| formula | symmetry | system | method | result | measured |
|---|---|---|---|---|---|
| Bi2MgO4 | P42/mbc | - | a fit to the RPA's screening (on r²SCAN's bands) | reciprocal screening length 1.27 Å⁻¹ | - |
| BaB3P5 | #113 | - | DFT-PBEsol | bulk modulus 80 GPa | - |
| Na2LaNiAl21O35 | #2 | - | DFT-r2SCAN | shear modulus μ 95 GPa; tensile modulus 241 GPa | - |
| HfSb | P213 | elements: metals | DFT-r2SCAN | minimum site-exchange energy of two unlike atoms 4.18 eV | - |
| Mg2HfO4 | #91 | - | r²SCAN+rVV10 | bulk modulus 150 GPa | - |
| Rb5AgP2 | #166 | - | DFT-r2SCAN | shear modulus μ 7 GPa; tensile modulus 19 GPa | - |
| orthorhombic MgSiN2 | Pna21 | - | DFT-HSE06 | theoretical lowest direct bandgap 5.98 eV | MgSiN2 (Pna21): smallest direct gap 6.35 eV (film, optical transmittance) |
| Zr8Os13Si3 | P-3m1 | - | DFT-r2SCAN | mass density 13.88 g/cm3; decomposition energy (negative if stable) 102 meV atom⁻¹; cohesive energy 7.39 eV per atom; electronic DOS g(E_F) 0.90 per eV per atom | - |